Calculated properties

Q: What does LDA give for Ca2 Cd1 Sb1 (Amm2)?
A: The DOS within ~0.2 eV of EF is 0.287 states/eV per atom, the average Fermi velocity is 4.811 10⁵ m/s, the Voigt–Reuss–Hill shear modulus is 27.83 GPa, the modulus of elasticity (Hill average) is 68.98 GPa, the Poisson's ratio νH in the Hill approximation is 0.239 and the vL (polycrystal) is 4.163 km/s.

Q: What does PBEsol give for rutile-type manganese difluoride (fixed FeF2 cell) (remark: doubtful)?
A: The harmonic mean of the directional hole effective masses is 4.817 m_e.

Task: estimate the PET-OMAD-S (machine-learned potential) result for cobalt digermanide (Cmce) (4 GPa).
Answer: V/N 13.6 Å³/atom

Q: What does r2SCAN give for cubic niobium mononitride (remark: doubtful: the cell's symmetry or starting geometry may have kept it from a lower structure)?
A: The DOS within ~0.2 eV of EF is 0.471 states/eV per atom, the average Fermi velocity is 8.642 10⁵ m/s, the Voigt–Reuss–Hill shear modulus is 139.2 GPa, the modulus of elasticity (Hill average) is 365.3 GPa, the single-crystal elastic constant C11 is 689.2 GPa and the single-crystal elastic constant C12 is 142.3 GPa.
As measured, it has a shear modulus of 165 GPa (Voigt average of elastic constants measured by neutron scattering), a Young's modulus of 360 GPa (cubic, 298 K), a C11 of 608 GPa (295 K, neutron scattering) and a C12 of 134 GPa (295 K, neutron scattering).

Q: What does CHGNet 0.3.0 (machine-learned potential) give for anatase (titania) (+1.6% (100) biaxial strain, out-of-plane dimension fixed)?
A: The strain energy is 6.020 meV/atom and the average in-plane normal stress (+ tensile, − compressive) is 5.212 GPa.

Task: estimate the r2SCAN result for BaPd2P2 (P4/mmm) (remark: without LO-TO splitting).
Answer: top zone-centre optical mode 344 cm⁻¹

Task: estimate the GLLB-SC result for Cl2 Se3 (P21/c) (remark: doubtful).
Answer: harmonic mean of the directional hole effective masses 1.544 m_e

Task: estimate the EAM (force field) result for Co1 Fe14 Ni1 (Cmmm) (-0.5% biaxial strain parallel to (001)).
Answer: V/N 11.6 Å³/atom

Q: What does PBE+D3(BJ) give for kochkarite (PbBi4Te7) (P-3m1) (+2.4% uniaxial strain along [11-20], other dimensions held) (remark: doubtful: the gap is so narrow that the bands may be inverted)?
A: The electron effective mass m* is 0.11 m_e.
As measured, PbBi4Te7 (P-3m1) has an electron mass of 0.29 m_e (298 K, effective carrier mass, strongly degenerate n-type, plasma-edge reflectivity).

Q: What does PBE give for Ti2 W3 (Fmmm) (-0.75% biaxial strain parallel to (010))?
A: The DOS within ~0.2 eV of EF is 1.138 states/eV per atom, the strain energy is 2.144 meV/atom and the average in-plane normal stress (+ tensile, − compressive) is -2.628 GPa.

Task: estimate the PBEsol result for Ba1 Mn1 O6 Sr1 W1 (F-43m) (12 GPa) (remark: doubtful: the run may have ended in a false, metastable or unconverged electronic or spin state).
Answer: highest spin magnetic moment among all atomic sites 2.906 μ_B

Task: estimate the PBEsol result for Ti2TaVSi8 (C222).
Answer: formation energy from the elements -0.63 eV/atom

Q: What does PBE+U give for Cr2 In6 O8 Sn1 (Immm)?
A: The magnetic moment per atom is 0.47 μ_B/atom.

Q: What does PET-OMat-S (machine-learned potential) give for elemental gallium-I (+2% strain applied along the [010] axis)?
A: The V/N is 20.4 Å³/atom.
Experimentally, unstrained Ga (Cmce) has a volume of 19.59 Å³/atom (diffraction).

Q: What does HSE03 give for a two-dimensional structure of In2 S1 Se1 (ε_biax = +2% in plane)?
A: The calculated minimum direct band gap is 1.910 eV.

Q: What does GFN1-xTB (tight binding) give for Ga1 In1 N2 (P3m1) (+0.5% biaxial strain parallel to (10-10)) (remark: without LO-TO splitting)?
A: The top zone-centre optical mode is 460 cm⁻¹.

Q: What does PET-OMAD-S (machine-learned potential) give for beta-Si3N4 (P63/m) (-1.5% biaxial strain in the (10-10) plane)?
A: The V/N is 10.3 Å³/atom.
Measurements on unstrained Si3N4 (P63/m) find a volume of 10.39 Å³/atom (150 K, diffraction).

Q: What does PBE give for Li1 Na1 Nb2 Se6 (R32) (6 GPa)?
A: The V/N is 21.7 Å³/atom.

Q: What does PBEsol give for lutetium orthoniobate (P2/c)?
A: The formation energy from the elements is -3.20 eV/atom.

Task: estimate the PET-OMat-S+D3(BJ) (machine-learned potential) result for I2 O6 S1 (C2/c) (strained +1.5% in shear between [010] and [100]).
Answer: strain energy 0.460 meV/atom and shear stress σs 0.581 GPa

Task: estimate the PBE result for α-quartz silicon dioxide (P3121) (+2% biaxial strain parallel to (0001)).
Answer: V/N 13.9 Å³/atom
When unstrained SiO2 (P3121) is measured, the volume is 12.58 Å³/atom (diffraction).

Q: What does r2SCAN give for Cd5 Hg1 S3 Te3 (P3m1) (+2% biaxial strain parallel to (11-20))?
A: The V/N is 30.8 Å³/atom.

Q: What does rigid-ion Morse (force field) give for rutile stannic oxide (-3% biaxial strain parallel to (001))?
A: The strain energy is 29.06 meV/atom and the average in-plane normal stress (+ tensile, − compressive) is -13.46 GPa.

Q: What does PBE give for Ge3 La1 Mn1 (P63/mmc)?
A: The formation energy from the elements is -0.46 eV/atom.

Task: estimate the PET-MAD-S 1.6 (machine-learned potential) result for Mo1 N2 Ti1 (C2/m) (-0.8% biaxial strain parallel to (100)).
Answer: strain energy 2.165 meV/atom and average in-plane normal stress (+ tensile, − compressive) -4.331 GPa

Q: What does PET-OMAD-S (machine-learned potential) give for C1 N2 Ti3 (P-3m1)?
A: The single-crystal elastic constant C44 is 199.0 GPa.

Q: What does PBE+D3(BJ) give for Ag2 H1 I1 O1 (Pnma)?
A: The harmonic mean of the directional hole effective masses is 1.481 m_e.

Q: What does PBE give for Ge1 Mn1 Si2 V4 (I4/mcm)?
A: The formation energy from the elements is -0.44 eV/atom.

Task: estimate the SevenNet-0 (machine-learned potential) result for Fe1 Mn6 Ni7 (P4/mmm) (-1.5% biaxial strain parallel to (001)) (remark: doubtful: it relaxed to a cell whose proportions differ from the given one's by over 8%).
Answer: V/N 12.1 Å³/atom

Q: What does PBEsol give for ErPt5 (P6/mmm) (-2.4% uniaxial strain along [11-20])?
A: The DOS within ~0.2 eV of EF is 1.398 states/eV per atom, the spin polarization around the Fermi energy is -52.73 %, the highest spin magnetic moment among all atomic sites is 2.541 μ_B, the strain energy is 8.010 meV/atom and the axial stress under uniaxial loading (tensile positive) is -6.206 GPa.

Q: What does PBEsol give for 27R-carborundum?
A: The a is 3.080 Å, the c-axis length is 68.04 Å, the calculated density is 3.216 g/cm3, the average nearest-neighbor distance is 1.886 Å, the shortest Si nearest-neighbour distance is 1.885 Å and the maximum first-shell Si–neighbour separation r_max is 1.895 Å.
Experimentally, it has a = 3.08, c = 68 Å (27R) and a density of 3.21 g/cm³ (27R).

Task: estimate the SevenNet-l3i5 (machine-learned potential) result for W3TaGe2Si6 (C2/m).
Answer: wavenumber of the lowest-lying optical phonon at the Brillouin zone centre (negative if imaginary) 77.97 cm⁻¹